DFT results

- rhombohedral ordered In0.5Ga1.5O3 in R3, -0.8% (0001) biaxial strain: GGA-PBEsol calculated smallest direct gap 2.313 eV; vs expt.: In0.5Ga1.5O3 (alloy, monoclinic beta-Ga2O3 type (dominant), C2/m): band gap 4.55 eV (film)
- rock-salt HLi, +2% (001) biaxial strain, out-of-plane dimension fixed: HSE06@PBE calculated smallest direct gap 3.957 eV
- In2CdS4 in Fd-3m: HSE06@PBE calculated smallest direct gap 2.519 eV; vs expt.: smallest direct gap 2.47 eV (300 K, photovoltaic effect)
- tetragonal O8SnTi3 in P-4: r2SCAN meta-GGA calculated smallest direct gap 4.211 eV
- tetragonal BiCa2O6Ta in I4/m, at a pressure of 2.5 GPa: HSE06@PBE calculated smallest direct gap 3.699 eV
- WZ AsGa, +2% (10-10) biaxial strain: HSE06@PBE calculated smallest direct gap 0.831 eV; vs expt.: unstrained AsGa (F-43m): band gap 1.4 eV (300 K)
- phenacite-type Ge3N4, +0.5% (0001) biaxial strain: PBE0@PBE calculated smallest direct gap 4.058 eV
- trigonal ordered In0.5Ga0.25Al0.25N in P3m1: r2SCAN+D3(BJ) calculated smallest direct gap 0.740 eV
- trigonal S10Sn4Zr in P-3m1: HSE06@PBE calculated smallest direct gap 2.364 eV
- InScSe3, sheet: HSE06 hybrid DFT calculated smallest direct gap 1.495 eV
- orthorhombic GeSc2SeTe3 in Imm2, -2.25% (100) biaxial strain: GGA-PBEsol (remark: doubtful: the gap is so narrow that the bands may be crossed or inverted) calculated smallest direct gap 0.018 eV
- trigonal GeSiW in P3_212, uniaxial [0001] strain of +0.75%: PBE0 calculated smallest direct gap 1.599 eV
- ordered GaSe0.5S0.5, sheet: DFT-LDA calculated smallest direct gap 2.350 eV
- PbGeC2 in P-4m2: HSE06@PBE calculated smallest direct gap 1.145 eV
- tetragonal Ba2O9SrTi3 in P4mm, +3% (100) biaxial strain, out-of-plane dimension fixed: GGA-PBEsol calculated smallest direct gap 2.333 eV
- tetragonal ordered SrZr0.5Hf0.5O3 in P4/mmm, at a pressure of 16 GPa: r2SCAN meta-GGA calculated smallest direct gap 4.383 eV
- MgCdZn2O4 in Pm: PBE+D3(BJ) calculated smallest direct gap 0.872 eV
- rutile HfO2: PW91 calculated smallest direct gap 4.002 eV; vs expt.: HfO2 (phase not stated): smallest direct gap 5.9 eV
- willemite-II Si3N4 in I-43d, +2% biaxial strain in the (001) plane, other dimensions held: GFN1-xTB (tight binding) calculated smallest direct gap 4.649 eV; vs expt.: unstrained Si3N4 (cubic spinel, Fd-3m): band gap 4.8 eV (powder, soft X-ray absorption and emission spectroscopy)
- ilmenite KO3Sb, +2.25% shear deformation between [0001] and [11-20]: DFT-LDA calculated smallest direct gap 2.607 eV
- cubic CaCl2 in Fm-3m: revPBE calculated smallest direct gap 5.307 eV; vs expt.: CaCl2 (Pnnm): band gap 10.5 eV (single crystal, XPS and quantum yield)
- rock-salt ClCs: RPBE calculated smallest direct gap 4.842 eV; vs expt.: ClCs (ClCs type, Pm-3m): band gap 8.3 eV (mostly low-temperature values)
- Mg2Zn3O5 in R-3m: r2SCAN meta-GGA calculated smallest direct gap 2.275 eV; vs expt.: Zn0.6Mg0.4O (alloy, wurtzite, P63mc): optical gap 4.35 eV (film, 298 K, approximate, excitonic absorption edge, barrier layers, optical transmittance)
- tetragonal O3PbTi in P4mm, +2% (110) biaxial strain, out-of-plane dimension fixed: mBJ calculated smallest direct gap 3.648 eV
- tetragonal F6Li2Ti in P4_2/mnm, uniaxial [100] strain of -1%: GGA-PBE calculated smallest direct gap 4.516 eV
- monoclinic FeRuTe4 in P2/m, uniaxial ε_[010] = +2%, ε_⊥ = 0: DFT-LDA (remark: doubtful: the gap is so narrow that the bands may be crossed or inverted) calculated smallest direct gap 0.791 eV
- monoclinic ordered In0.25Ga0.25Al0.5N in Cm: AM05 calculated smallest direct gap 1.828 eV
- AlBN2 in Amm2: rVV10 calculated smallest direct gap 2.578 eV
- calomel (ClHg): B3LYP calculated smallest direct gap 4.260 eV
- monoclinic ordered Ge1.5Si1.5N4 in Pm, +2% (010) biaxial strain: PBEsol+D3(BJ) calculated smallest direct gap 2.877 eV
- monoclinic F5InOSb in C2/m: GGA-PBEsol calculated smallest direct gap 1.028 eV
- 2H-SiC in P63mc, +1% uniaxial strain along [0001], other dimensions held: GGA-PBEsol calculated smallest direct gap 3.889 eV; vs expt.: unstrained SiC (3C, F-43m): smallest direct gap 6.0 eV (298 K)